Calculated properties

SrAl2O4 (strontium aluminate) (space group No. 4), (100) biaxial strain, ε_∥ = -1.5%, ε_⊥ = 0
functional: mBJ
calculated smallest direct gap: 6.770 eV
lab value: unstrained SrAl2O4 (P21): band gap = 6.5 eV